First-principles data

AgCu (Pm-3m), at the lattice parameters of PdCu by HSE06 -> theoretical band gap Eg 0.00 eV
Rb2Ga2SiGe (P-6m2), +3% biaxial strain in the (0001) plane by PBEsol -> volume 30.5 Å³/atom
ordered Hf0.25Zr0.75C (I4/mmm) by r2SCAN -> volume 12.9 Å³/atom
Ba2Zn3CdO6 (C2) by r2SCAN+D3(BJ) -> theoretical band gap Eg 1.69 eV
Ti2MoPt (Fm-3m) by HSE06 -> ΔHf -0.75 eV atom⁻¹
YCo4Ga (F-43m), uniaxial [001] strain of -2% by r2SCAN -> lowest optical phonon frequency at Γ (imaginary shown as negative) 103.9 cm^-1
zinc-blende magnesium telluride by PBEsol -> volume 33.4 Å³/atom [measured: MgTe (P63mc): volume = 33.00 Å³/atom (diffraction)]
SrIrZnGa (R3m) by r2SCAN+rVV10 -> DOS near EF (about ±0.2 eV) 0.525 states/eV per atom, Fermi velocity averaged over the Fermi surface 4.608 10⁵ m/s
Cu3Nb2O8 (P-1) by PBEsol (remark: not the ground state; doubtful: two programs disagree under PBEsol) -> DOS near EF (about ±0.4 eV) 0.295 states/eV per atom
ZrNbSn2Sb2 (P4mm) by MS-PBEl -> volume 22.6 Å³/atom
Zn2Si2PAs3 (C2), +3% (001) biaxial strain by r2SCAN (remark: without LO-TO splitting) -> highest phonon wavenumber at q = 0 (without LO–TO splitting) 420 cm^-1
YIn2AlN4 (Pm) by HSE06 -> lowest optical phonon frequency at Γ (imaginary shown as negative) 93.56 cm^-1
BaSrPt2Ge6 (Amm2), uniaxial strain ∥ [001]: -1.5%, transverse dimensions constant by SOGGA -> DOS near EF (about ±0.2 eV) 0.316 states/eV per atom
Sr2YScNi4Zn2 (C222) by LDA -> DOS near EF (about ±0.2 eV) 0.634 states/eV per atom
Heusler ZrPd2Al (Fm-3m), +1% (001) biaxial strain by PBEsol -> volume 16.3 Å³/atom
In5N2PAs2 (Cm) by PET-OMat-S (machine-learned potential) -> Voigt–Reuss–Hill shear modulus 31.22 GPa, Young's modulus E in the Hill approximation 81.29 GPa, Poisson's ratio (Hill) 0.302, empirical Vickers hardness estimate 4.714 GPa, polycrystalline longitudinal sound velocity 4.382 km s⁻¹, aggregate shear-wave velocity VS 2.334 km s⁻¹